Relaxed structures from a DFT study of Ru on Bi's site in SrBi2Ta2O9 (Cmc21)

They can include metastable forms and reference structures, such as a clean host or a free molecule. Learned potentials proposed many of the starting structures, and made any amorphous part.

A periodic cell (Bi35O162RuSr18Ta36, atomic moments summing to 1 μB), relaxed in r2SCAN:
252
Lattice="12.5713 8.3291 0 12.5713 -8.3291 0 0 0 -16.6749" pbc="T T T"
Bi 17.593 -1.17 -16.28
Bi 7.44 -1.093 -16.328
Bi 20.111 1.598 -16.3
Bi 7.586 4.402 -16.277
Bi 17.585 4.385 -16.301
Ru 5.125 1.914 -16.058
O 10.475 -2.698 -15.51
O 14.729 -2.718 -15.507
O 2.032 0.043 -15.517
O 23.054 0.086 -15.513
O 10.446 2.859 -15.514
O 14.696 2.855 -15.51
O 10.903 -5.495 -15.403
O 14.186 -5.505 -15.39
O 10.879 0.058 -15.397
O 14.277 0.052 -15.397
O 10.878 5.609 -15.398
O 14.258 5.593 -15.409
O 6.215 0.38 -15.239
O 6.236 -2.584 -15.109
O 18.858 -2.63 -15.085
O 18.865 0.138 -15.096
O 18.858 2.924 -15.107
O 6.357 2.998 -14.969
O 3.953 1.746 -14.384
O 12.583 -1.624 -14.077
O 8.607 -0.957 -14.11
O 16.524 -0.984 -14.097
O 21.208 1.801 -14.112
O 12.57 3.918 -14.078
O 8.637 4.592 -14.088
O 16.51 4.581 -14.08
O 12.593 -7.182 -14.034
Ta 10.478 -6.914 -14.01
Ta 14.682 -6.927 -14.045
Sr 12.575 -4.139 -13.973
Ta 10.438 -1.354 -14.014
Ta 14.671 -1.371 -14.006
Sr 12.573 1.395 -13.978
Ta 10.48 4.185 -14
Ta 14.666 4.186 -14.006
Sr 12.58 6.963 -13.998
Bi 7.497 1.292 -13.556
Bi 7.533 -4.299 -13.52
Bi 17.621 -4.222 -13.481
Bi 4.965 -1.545 -13.495
Bi 20.135 -1.51 -13.511
Bi 17.598 1.24 -13.506
O 10.447 -2.839 -12.739
O 14.703 -2.847 -12.728
O 2.188 -0.064 -12.746
O 23.018 -0.07 -12.742
O 10.452 2.705 -12.732
O 14.687 2.705 -12.736
O 10.878 -5.595 -12.62
O 14.373 -5.607 -12.629
O 10.871 -0.048 -12.616
O 14.278 -0.049 -12.613
O 10.894 5.508 -12.614
O 14.258 5.513 -12.622
O 6.258 -0.062 -12.375
O 6.274 -2.846 -12.333
O 18.864 -2.826 -12.32
O 18.876 -0.064 -12.318
O 6.276 2.717 -12.293
O 18.852 2.708 -12.327
O 8.626 -4.533 -11.334
O 16.549 -4.495 -11.259
O 12.586 -3.933 -11.323
O 3.947 -1.779 -11.334
O 21.205 -1.762 -11.329
O 8.62 1.012 -11.271
O 16.525 1.016 -11.324
O 12.579 1.636 -11.299
O 12.587 7.215 -11.318
Sr 12.591 -6.924 -11.219
Ta 10.473 -4.166 -11.234
Ta 14.691 -4.166 -11.222
Ta 2.094 -1.385 -11.232
Sr 12.576 -1.394 -11.211
Ta 10.461 1.377 -11.226
Ta 14.669 1.382 -11.226
Sr 12.577 4.154 -11.205
Ta 10.48 6.94 -11.232
Bi 7.533 -1.171 -10.774
Bi 17.603 -1.186 -10.724
Bi 5.022 1.602 -10.72
Bi 20.119 1.583 -10.74
Bi 7.552 4.353 -10.714
Bi 17.604 4.352 -10.74
O 10.48 -2.694 -9.96
O 14.677 -2.689 -9.953
O 2.124 0.088 -9.959
O 23.041 0.086 -9.959
O 10.466 2.863 -9.958
O 14.69 2.864 -9.958
O 10.878 -5.491 -9.844
O 14.275 -5.495 -9.839
O 10.894 0.059 -9.837
O 14.275 0.06 -9.834
O 10.889 5.616 -9.843
O 14.272 5.617 -9.841
O 6.305 -2.666 -9.554
O 6.265 0.11 -9.564
O 18.846 -2.668 -9.539
O 18.88 0.111 -9.538
O 6.311 2.879 -9.514
O 18.849 2.884 -9.544
O 8.631 -0.988 -8.568
O 16.523 -0.995 -8.55
O 21.2 1.783 -8.554
O 8.632 4.559 -8.559
O 12.576 -7.177 -8.521
Ta 10.476 -6.919 -8.453
O 12.579 -1.627 -8.515
Ta 10.475 -1.365 -8.453
O 3.952 1.784 -8.532
O 12.576 3.928 -8.523
Ta 10.483 4.183 -8.452
O 16.523 4.559 -8.547
Ta 14.672 -6.92 -8.445
Sr 12.575 -4.146 -8.429
Ta 14.672 -1.37 -8.445
Sr 12.577 1.404 -8.428
Ta 14.675 4.183 -8.449
Sr 12.574 6.96 -8.426
Bi 7.545 -4.324 -7.966
Bi 5.034 -1.558 -7.975
Bi 7.544 1.219 -7.966
Bi 17.605 1.226 -7.954
Bi 17.603 -4.329 -7.94
Bi 20.113 -1.552 -7.95
O 10.455 -2.85 -7.182
O 14.695 -2.85 -7.173
O 2.113 -0.077 -7.182
O 23.024 -0.073 -7.18
O 10.465 2.703 -7.179
O 14.69 2.702 -7.179
O 10.879 -5.599 -7.061
O 14.267 -5.601 -7.059
O 10.883 -0.053 -7.059
O 14.271 -0.05 -7.056
O 10.877 5.506 -7.062
O 14.265 5.503 -7.061
O 6.302 -2.86 -6.774
O 18.844 -2.858 -6.757
O 6.275 -0.091 -6.787
O 18.874 -0.082 -6.761
O 18.85 2.695 -6.768
O 6.308 2.692 -6.736
O 8.627 -4.541 -5.77
O 16.521 -4.548 -5.769
O 3.949 -1.771 -5.776
O 21.193 -1.781 -5.764
O 8.634 0.995 -5.778
O 16.525 1.019 -5.77
Sr 12.57 -6.949 -5.651
Ta 10.475 -4.168 -5.672
Ta 14.673 -4.175 -5.666
O 12.575 -3.913 -5.745
Ta 10.479 1.376 -5.671
Ta 14.673 1.374 -5.667
O 12.575 1.634 -5.745
Ta 10.469 6.932 -5.671
Ta 14.673 6.928 -5.674
O 12.569 7.186 -5.741
Sr 12.584 -1.395 -5.645
Sr 12.57 4.156 -5.65
Bi 7.545 -1.199 -5.194
Bi 17.597 -1.207 -5.174
Bi 5.022 1.565 -5.181
Bi 20.118 1.572 -5.181
Bi 17.604 4.341 -5.194
Bi 7.52 4.347 -5.15
O 10.472 -2.692 -4.396
O 14.694 -2.705 -4.387
O 2.115 0.076 -4.405
O 23.025 0.081 -4.4
O 10.449 2.853 -4.403
O 14.672 2.852 -4.402
O 10.879 -5.496 -4.284
O 14.265 -5.504 -4.285
O 14.281 0.047 -4.275
O 10.905 0.053 -4.28
O 10.868 5.604 -4.284
O 14.271 5.605 -4.284
O 6.302 -2.679 -3.993
O 18.815 -2.68 -3.974
O 6.27 0.102 -4.023
O 18.877 0.1 -3.985
O 18.845 2.877 -3.99
O 6.27 2.875 -3.924
O 12.57 -7.19 -2.967
O 8.644 -0.97 -3.006
O 16.527 -0.979 -2.999
O 3.939 1.763 -3.01
O 21.195 1.783 -2.996
O 12.565 3.921 -2.97
O 8.614 4.54 -2.983
O 16.518 4.517 -3.009
Ta 10.467 -6.92 -2.893
Ta 14.66 -6.937 -2.893
Sr 12.578 -4.158 -2.873
O 12.601 -1.648 -2.936
Ta 10.481 -1.364 -2.889
Ta 14.691 -1.386 -2.875
Sr 12.588 1.399 -2.868
Ta 10.467 4.177 -2.895
Ta 14.67 4.174 -2.896
Sr 12.563 6.945 -2.877
Bi 7.529 -4.323 -2.407
Bi 5.004 -1.567 -2.433
Bi 20.082 -1.581 -2.396
Bi 7.495 1.207 -2.368
Bi 17.605 1.221 -2.409
Bi 17.573 -4.452 -2.312
O 14.808 -2.885 -1.601
O 10.466 -2.85 -1.619
O 2.103 -0.088 -1.627
O 23.016 -0.07 -1.62
O 10.47 2.699 -1.621
O 14.683 2.689 -1.625
O 10.888 -5.599 -1.504
O 14.269 -5.607 -1.512
O 10.898 -0.051 -1.5
O 14.282 -0.067 -1.487
O 10.853 5.499 -1.504
O 14.26 5.49 -1.511
O 6.262 -0.171 -1.308
O 6.268 -2.889 -1.221
O 18.84 -2.912 -1.187
O 18.86 -0.101 -1.208
O 18.85 2.68 -1.213
O 6.224 2.592 -1.032
O 8.639 -4.549 -0.207
O 12.612 -3.906 -0.199
O 3.932 -1.796 -0.231
O 21.19 -1.767 -0.188
O 8.638 0.998 -0.247
O 16.526 1.009 -0.203
O 12.577 1.635 -0.177
O 12.553 7.164 -0.213
Sr 12.566 -6.966 -0.101
Ta 10.476 -4.169 -0.114
Ta 14.673 -4.206 -0.095
Sr 12.575 -1.391 -0.077
Ta 10.482 1.382 -0.114
Ta 14.677 1.382 -0.108
Sr 12.565 4.159 -0.096
Ta 10.478 6.935 -0.114
Ta 14.667 6.921 -0.123
O 16.501 -4.812 -0.046

A periodic cell (Bi35O162RuSr18Ta36, charge +2, atomic moments summing to 2.8 μB), relaxed in r2SCAN with forces of up to 0.10 eV/Å left:
252
Lattice="12.5713 8.3291 0 12.5713 -8.3291 0 0 0 -16.6749" pbc="T T T"
Bi 7.425 -1.114 -16.363
Bi 17.579 -1.152 -16.257
Bi 20.092 1.598 -16.308
Bi 17.591 4.382 -16.301
Bi 7.679 4.564 -16.284
Ru 5.178 2.01 -16.019
O 10.479 -2.701 -15.497
O 14.768 -2.725 -15.504
O 2.039 0.038 -15.521
O 23.084 0.091 -15.5
O 10.442 2.864 -15.517
O 14.709 2.852 -15.499
O 10.923 -5.497 -15.399
O 14.187 -5.506 -15.388
O 14.292 0.047 -15.393
O 10.876 0.056 -15.392
O 6.155 0.449 -15.36
O 10.901 5.61 -15.4
O 14.274 5.592 -15.411
O 6.221 -2.558 -15.107
O 18.897 -2.582 -15.087
O 18.854 0.164 -15.084
O 18.861 2.939 -15.1
O 6.28 3.058 -15.034
O 3.969 1.758 -14.498
O 12.599 -1.626 -14.081
O 16.535 -0.987 -14.087
O 8.609 -0.922 -14.063
O 21.207 1.793 -14.091
O 12.575 3.925 -14.078
O 8.647 4.625 -14.117
O 12.644 -7.18 -14.009
Ta 10.463 -6.906 -14.007
Ta 14.646 -6.939 -14.048
Sr 12.578 -4.131 -13.97
Ta 14.676 -1.366 -13.999
Ta 10.443 -1.35 -14.009
Sr 12.585 1.397 -13.992
Ta 10.492 4.193 -14.004
Ta 14.666 4.184 -14.002
O 16.518 4.587 -14.049
Sr 12.589 6.957 -13.994
Bi 7.53 -4.292 -13.509
Bi 4.924 -1.587 -13.462
Bi 20.135 -1.472 -13.49
Bi 17.595 1.257 -13.494
Bi 7.556 1.232 -13.422
Bi 17.56 -4.171 -13.306
O 2.239 -0.065 -12.753
O 10.466 -2.836 -12.731
O 14.722 -2.849 -12.732
O 23.037 -0.06 -12.739
O 10.455 2.711 -12.746
O 14.681 2.705 -12.727
O 10.894 -5.592 -12.622
O 14.438 -5.61 -12.63
O 10.902 -0.047 -12.621
O 14.286 -0.046 -12.605
O 10.896 5.515 -12.614
O 14.262 5.517 -12.623
O 6.246 -0.084 -12.36
O 6.268 -2.858 -12.316
O 18.86 -2.791 -12.287
O 18.87 -0.044 -12.3
O 6.269 2.72 -12.301
O 18.856 2.711 -12.317
O 8.622 1.032 -11.417
O 8.628 -4.524 -11.329
O 16.571 -4.427 -11.269
O 12.615 -3.942 -11.335
O 3.951 -1.798 -11.329
O 21.21 -1.746 -11.31
O 16.53 1.034 -11.295
O 12.559 1.643 -11.301
O 12.605 7.223 -11.326
Sr 12.597 -6.92 -11.208
Ta 10.469 -4.168 -11.233
Ta 14.669 -4.154 -11.208
Ta 2.095 -1.384 -11.223
Sr 12.572 -1.393 -11.207
Ta 10.5 1.388 -11.233
Ta 14.681 1.383 -11.219
Sr 12.586 4.166 -11.203
Ta 10.487 6.943 -11.228
Bi 7.524 -1.23 -10.742
Bi 17.603 -1.178 -10.69
Bi 5.033 1.58 -10.668
Bi 20.12 1.572 -10.729
Bi 17.595 4.324 -10.724
Bi 7.584 4.372 -10.656
O 10.499 -2.7 -9.958
O 2.136 0.097 -9.963
O 23.062 0.089 -9.955
O 10.441 2.863 -9.964
O 14.677 2.868 -9.955
O 14.672 -2.681 -9.95
O 10.889 -5.488 -9.845
O 14.304 -5.49 -9.838
O 10.853 0.063 -9.844
O 14.265 0.066 -9.833
O 10.899 5.619 -9.844
O 14.278 5.621 -9.834
O 6.281 0.105 -9.563
O 6.299 -2.681 -9.545
O 18.853 -2.659 -9.511
O 18.89 0.112 -9.517
O 6.329 2.879 -9.499
O 18.854 2.877 -9.532
O 8.623 -1.015 -8.569
O 8.637 4.565 -8.563
O 12.591 -7.168 -8.519
O 12.573 -1.618 -8.517
O 16.52 -0.989 -8.542
O 3.968 1.771 -8.532
O 21.209 1.784 -8.548
O 12.568 3.925 -8.525
O 16.526 4.547 -8.534
Ta 10.484 -6.917 -8.448
Ta 14.681 -6.925 -8.434
Sr 12.578 -4.147 -8.415
Ta 10.474 -1.372 -8.445
Ta 14.669 -1.364 -8.436
Sr 12.572 1.399 -8.419
Ta 10.494 4.184 -8.444
Ta 14.676 4.18 -8.44
Sr 12.575 6.964 -8.418
Bi 7.557 -4.332 -7.955
Bi 5.022 -1.568 -7.956
Bi 17.617 -4.323 -7.918
Bi 20.122 -1.537 -7.929
Bi 7.561 1.216 -7.941
Bi 17.603 1.237 -7.944
O 10.452 -2.851 -7.174
O 14.69 -2.846 -7.17
O 2.122 -0.08 -7.18
O 23.031 -0.067 -7.171
O 10.462 2.702 -7.178
O 14.685 2.701 -7.173
O 10.884 -5.596 -7.057
O 14.284 -5.598 -7.056
O 10.877 -0.054 -7.061
O 14.269 -0.047 -7.05
O 10.871 5.509 -7.059
O 14.262 5.503 -7.058
O 6.306 -2.864 -6.764
O 6.284 -0.105 -6.787
O 18.855 2.696 -6.755
O 18.852 -2.852 -6.742
O 18.875 -0.074 -6.75
O 6.324 2.689 -6.719
O 8.629 -4.547 -5.761
O 16.53 -4.541 -5.753
O 3.955 -1.775 -5.776
O 8.637 0.984 -5.774
O 16.528 1.016 -5.761
Ta 10.477 -4.17 -5.664
Ta 14.678 -4.175 -5.66
O 12.576 -3.915 -5.737
O 21.195 -1.78 -5.734
Ta 10.485 1.374 -5.664
Ta 14.675 1.371 -5.658
O 12.574 1.631 -5.74
Ta 10.475 6.933 -5.662
Ta 14.677 6.923 -5.669
O 12.573 7.186 -5.736
Sr 12.573 -6.947 -5.646
Sr 12.587 -1.398 -5.64
Sr 12.573 4.154 -5.642
Bi 7.547 -1.228 -5.225
Bi 17.59 -1.204 -5.179
Bi 5.027 1.56 -5.171
Bi 20.123 1.559 -5.181
Bi 17.606 4.323 -5.196
Bi 7.538 4.352 -5.143
O 10.467 -2.696 -4.38
O 14.695 -2.707 -4.379
O 2.112 0.075 -4.402
O 23.032 0.08 -4.384
O 14.675 2.85 -4.394
O 10.446 2.852 -4.398
O 10.878 -5.499 -4.276
O 14.263 -5.505 -4.285
O 10.914 0.049 -4.276
O 14.284 0.043 -4.269
O 10.881 5.604 -4.282
O 14.283 5.603 -4.28
O 6.315 -2.702 -3.992
O 18.802 -2.69 -3.964
O 6.291 0.09 -4.043
O 18.889 0.079 -3.975
O 18.845 2.861 -3.986
O 6.28 2.874 -3.897
O 16.536 -0.981 -3.002
O 8.658 -0.931 -2.98
O 3.942 1.768 -3.028
O 21.195 1.785 -2.984
O 12.571 3.924 -2.964
O 16.527 4.511 -2.994
O 8.624 4.557 -2.991
O 12.571 -7.181 -2.945
Ta 10.467 -6.917 -2.888
Ta 14.665 -6.936 -2.895
Sr 12.582 -4.162 -2.877
O 12.604 -1.653 -2.921
Ta 10.503 -1.364 -2.881
Ta 14.702 -1.387 -2.869
Sr 12.596 1.4 -2.861
Ta 10.473 4.179 -2.893
Ta 14.674 4.171 -2.893
Sr 12.573 6.948 -2.884
Bi 4.997 -1.599 -2.454
Bi 7.52 -4.334 -2.425
Bi 20.064 -1.564 -2.44
Bi 7.551 1.117 -2.415
Bi 17.6 1.21 -2.404
Bi 17.59 -4.446 -2.342
O 14.843 -2.887 -1.596
O 10.474 -2.844 -1.597
O 2.107 -0.083 -1.623
O 23.004 -0.059 -1.6
O 10.475 2.703 -1.616
O 14.686 2.691 -1.615
O 10.888 -5.586 -1.493
O 14.293 -5.6 -1.509
O 14.292 -0.069 -1.482
O 10.916 -0.046 -1.499
O 10.856 5.505 -1.5
O 14.261 5.494 -1.51
O 6.293 -0.22 -1.349
O 6.278 -2.895 -1.212
O 18.868 -2.938 -1.211
O 18.864 -0.106 -1.2
O 18.845 2.678 -1.209
O 6.125 2.471 -1.002
O 8.648 0.961 -0.27
O 8.631 -4.538 -0.176
O 12.651 -3.895 -0.189
O 3.946 -1.789 -0.246
O 16.535 1.008 -0.195
O 12.584 1.629 -0.161
O 12.551 7.167 -0.213
Sr 12.573 -6.962 -0.116
Ta 10.454 -4.172 -0.107
Ta 14.637 -4.195 -0.091
O 21.205 -1.793 -0.134
Sr 12.575 -1.376 -0.07
Ta 10.479 1.384 -0.113
Ta 14.684 1.382 -0.105
Sr 12.576 4.151 -0.099
Ta 10.521 6.944 -0.113
Ta 14.685 6.916 -0.129
O 16.52 -4.884 -0.015

A periodic cell (Bi35O162RuSr18Ta36, charge +5), relaxed in r2SCAN:
252
Lattice="12.5713 8.3291 0 12.5713 -8.3291 0 0 0 -16.6749" pbc="T T T"
Bi 7.68 -1.742 -16.618
O 4.931 0.56 -16.382
Bi 20.047 1.549 -16.32
Bi 17.545 4.309 -16.287
Bi 7.684 4.584 -16.268
Bi 17.533 -1.17 -16.238
Ru 5.012 2.219 -16.157
O 10.526 -2.7 -15.492
O 14.727 -2.711 -15.523
O 2.112 0.043 -15.516
O 23.061 0.081 -15.49
O 10.457 2.866 -15.528
O 14.727 2.852 -15.502
O 10.885 -5.5 -15.4
O 14.164 -5.486 -15.423
O 10.875 0.058 -15.379
O 14.305 0.053 -15.393
O 10.92 5.601 -15.397
O 14.247 5.59 -15.415
O 6.278 -2.585 -15.222
O 18.856 -2.658 -15.094
O 18.855 0.126 -15.093
O 6.307 2.827 -15.131
O 18.823 2.872 -15.076
O 3.912 2.023 -14.546
O 8.644 4.592 -14.195
Ta 14.608 -6.928 -14.052
O 12.63 -1.607 -14.054
O 8.589 -1.004 -14.111
O 16.545 -1.001 -14.138
O 12.574 3.905 -14.059
O 16.535 4.589 -14.124
O 12.659 -7.176 -14.044
Sr 12.547 -4.118 -13.951
Ta 10.418 -1.35 -14.005
Ta 14.668 -1.37 -13.989
Sr 12.59 1.378 -13.991
Ta 23.005 1.414 -14.001
O 21.181 1.753 -14.027
Ta 10.51 4.172 -14.006
Ta 14.668 4.183 -14.008
Sr 12.588 6.95 -13.99
Bi 7.548 -4.348 -13.488
Bi 20.115 -1.481 -13.472
Bi 17.601 1.252 -13.501
Bi 4.94 -1.627 -13.419
Bi 7.696 1.206 -13.273
Bi 17.567 -4.195 -13.232
O 2.278 -0.033 -12.763
O 10.396 2.697 -12.756
O 14.764 -2.853 -12.738
O 10.487 -2.842 -12.727
O 23.085 -0.057 -12.73
O 14.702 2.72 -12.715
O 10.899 -5.594 -12.626
O 14.416 -5.601 -12.633
O 10.858 -0.048 -12.619
O 14.327 -0.034 -12.596
O 10.873 5.506 -12.615
O 14.292 5.523 -12.64
O 6.263 -0.092 -12.389
O 6.271 -2.907 -12.332
O 18.869 -0.051 -12.298
O 6.334 2.71 -12.304
O 18.849 2.691 -12.294
O 18.858 -2.784 -12.25
O 3.974 -1.79 -11.391
O 8.622 1.036 -11.361
O 8.62 -4.519 -11.337
O 16.582 -4.44 -11.28
O 12.631 -3.939 -11.332
O 21.205 -1.706 -11.312
O 12.539 1.651 -11.324
O 12.644 7.209 -11.34
Sr 12.59 -6.925 -11.196
Ta 10.461 -4.174 -11.23
Ta 14.652 -4.158 -11.204
Ta 2.099 -1.374 -11.226
Sr 12.57 -1.393 -11.207
O 16.56 1.063 -11.237
Ta 10.557 1.398 -11.208
Ta 14.723 1.381 -11.208
Sr 12.613 4.182 -11.197
Ta 10.482 6.937 -11.226
Bi 7.537 -1.279 -10.676
Bi 17.601 -1.214 -10.675
Bi 20.115 1.531 -10.726
Bi 17.604 4.277 -10.714
Bi 5.037 1.549 -10.634
Bi 7.599 4.343 -10.618
O 10.502 -2.707 -9.957
O 14.68 -2.679 -9.953
O 2.164 0.096 -9.965
O 10.443 2.876 -9.966
O 23.094 0.08 -9.948
O 14.655 2.865 -9.943
O 10.887 -5.493 -9.845
O 14.324 -5.49 -9.834
O 10.856 0.068 -9.834
O 14.26 0.07 -9.833
O 10.904 5.623 -9.848
O 14.326 5.626 -9.837
O 6.296 -2.715 -9.534
O 18.851 -2.677 -9.49
O 6.275 0.077 -9.541
O 18.893 0.086 -9.51
O 18.849 2.84 -9.525
O 6.336 2.871 -9.49
O 8.621 -1.041 -8.584
O 8.641 4.569 -8.553
O 12.611 -7.162 -8.509
O 12.568 -1.624 -8.512
O 16.522 -1.001 -8.531
O 3.985 1.764 -8.543
O 21.206 1.761 -8.534
O 12.567 3.94 -8.517
O 16.544 4.517 -8.501
Ta 10.481 -6.924 -8.444
Sr 12.58 -4.158 -8.405
Ta 10.484 -1.384 -8.436
Ta 14.669 -1.369 -8.433
Ta 2.116 1.399 -8.427
Sr 12.589 1.401 -8.397
Ta 10.51 4.182 -8.435
Ta 14.691 4.18 -8.432
Sr 12.583 6.963 -8.413
Bi 17.591 1.234 -7.978
Bi 7.561 -4.353 -7.943
Bi 17.627 -4.337 -7.898
Bi 5.013 -1.579 -7.934
Bi 20.128 -1.543 -7.935
Bi 7.569 1.208 -7.911
O 10.445 -2.847 -7.157
O 14.683 -2.847 -7.16
O 2.144 -0.08 -7.174
O 23.037 -0.063 -7.157
O 10.462 2.702 -7.176
O 14.688 2.701 -7.16
O 10.877 -5.596 -7.06
O 10.868 -0.053 -7.063
O 14.27 -0.048 -7.05
O 10.862 5.514 -7.055
O 14.273 5.505 -7.059
O 14.311 -5.596 -7.049
O 6.288 -0.124 -6.757
O 18.866 -0.071 -6.758
O 18.832 2.684 -6.763
O 6.309 -2.872 -6.745
O 18.867 -2.852 -6.729
O 6.335 2.682 -6.711
O 8.612 -4.57 -5.765
O 3.96 -1.78 -5.76
O 8.629 0.982 -5.769
O 16.539 -4.528 -5.689
Ta 10.463 -4.185 -5.664
Ta 14.682 -4.182 -5.653
O 12.557 -3.93 -5.719
O 21.192 -1.778 -5.7
Sr 12.582 -1.406 -5.653
O 16.524 0.969 -5.745
Ta 10.48 1.369 -5.66
Ta 14.674 1.372 -5.654
O 12.576 1.623 -5.728
Ta 10.479 6.922 -5.659
Ta 14.671 6.924 -5.662
O 12.581 7.184 -5.742
Sr 12.57 -6.948 -5.648
Sr 12.581 4.151 -5.64
Bi 7.529 -1.244 -5.216
Bi 17.562 -1.195 -5.233
Bi 20.1 1.501 -5.243
Bi 7.59 4.336 -5.186
Bi 17.583 4.317 -5.224
Bi 5.046 1.534 -5.133
O 10.428 -2.716 -4.358
O 14.66 -2.708 -4.376
O 2.084 0.072 -4.385
O 23.048 0.064 -4.366
O 10.446 2.845 -4.396
O 14.704 2.845 -4.383
O 10.849 -5.513 -4.272
O 14.248 -5.513 -4.279
O 10.888 0.037 -4.278
O 14.27 0.035 -4.268
O 10.899 5.596 -4.286
O 14.283 5.596 -4.284
O 6.31 -2.749 -3.988
O 18.786 -2.744 -3.962
O 18.889 0.019 -3.992
O 6.289 0.055 -3.976
O 18.812 2.807 -4.025
O 6.316 2.886 -3.92
O 16.543 -1.037 -3
O 21.166 1.741 -3.013
O 3.944 1.788 -3.05
O 12.577 3.911 -2.966
O 8.636 4.574 -3.022
O 16.525 4.569 -2.959
O 12.544 -7.157 -2.89
Sr 12.545 -4.179 -2.922
O 12.566 -1.661 -2.911
Ta 10.531 -1.378 -2.879
Ta 14.697 -1.376 -2.884
O 8.651 -0.915 -2.895
Ta 2.112 1.4 -2.89
Sr 12.585 1.402 -2.864
Ta 23.024 1.389 -2.892
Ta 10.476 4.175 -2.893
Ta 14.667 4.176 -2.885
Sr 12.579 6.955 -2.897
Bi 7.519 -4.459 -2.562
Bi 17.669 -4.266 -2.567
Bi 20.094 -1.54 -2.481
Bi 4.991 -1.649 -2.441
Bi 17.589 1.161 -2.393
Bi 7.612 1.006 -2.315
O 14.794 -2.877 -1.612
O 10.419 -2.824 -1.569
O 2.125 -0.083 -1.617
O 22.959 -0.064 -1.58
O 10.463 2.704 -1.612
O 14.704 2.702 -1.606
O 10.789 -5.567 -1.478
O 14.294 -5.59 -1.503
O 14.291 -0.065 -1.497
O 10.911 -0.034 -1.497
O 10.864 5.509 -1.502
O 14.219 5.506 -1.518
O 6.323 -2.973 -1.252
O 18.906 -2.963 -1.27
O 6.423 -0.365 -1.189
O 18.894 -0.121 -1.191
O 18.856 2.636 -1.238
O 6.004 2.564 -1.031
O 3.923 -1.924 -0.286
O 12.591 -3.869 -0.225
O 8.641 0.95 -0.245
O 16.542 0.973 -0.213
O 12.603 1.614 -0.163
O 12.549 7.195 -0.2
Sr 12.544 -6.964 -0.138
O 8.542 -4.352 -0.07
Ta 10.391 -4.177 -0.096
Ta 14.484 -4.139 -0.126
O 21.21 -1.856 -0.117
Sr 12.556 -1.329 -0.06
Ta 10.459 1.374 -0.108
Ta 14.675 1.378 -0.106
Sr 12.573 4.132 -0.11
Ta 10.549 6.93 -0.105
Ta 14.698 6.905 -0.132
O 16.488 -4.772 -0.035
